formula; symmetry; system; theory; volume [A^3/atom]; lab value
LiTi2Ni6O13; #148; -; PBE+U; 10.8; -
YbGeP2; #156; -; r²SCAN; 25.8; -
CaTiO3; #160; -; PBEsol; 11.5; CaTiO3 (Pnma): volume 11.17 Å³/atom (298 K, diffraction)
Li3Ag3Sn2; #160; +0.5% uniaxial strain along [1-100]; r²SCAN; 17.8; -
BaSrTi2O6; #6; -; MACE-MPA-0 (machine-learned potential); 12.9; -
TiTa5Al2C4; P3m1; -; LDA; 12.8; -
In6P3As2Sb; #115; -3.6% uniaxial strain along [110]; PET-OMAD-S (machine-learned potential); 27.5; -
alpha-Sn; -; +3% uniaxial strain along [111]; GFN1-xTB (tight binding); 34.8; unstrained Sn (Fd-3m): volume 34.19 Å³/atom (diffraction)
L12 ScPd3; #221; -; optB88-vdW; 16.0; volume 15.79 Å³/atom (diffraction)
Zn2SeTe; P3m1; -; PET-OMat-S (machine-learned potential); 26.6; -
Ba2ZrTiO6; #225; +1% biaxial strain in the (001) plane; SCAN; 13.9; -
Mo4AlC3; P63/mmc; -; PET-OMAD-S (machine-learned potential); 11.7; -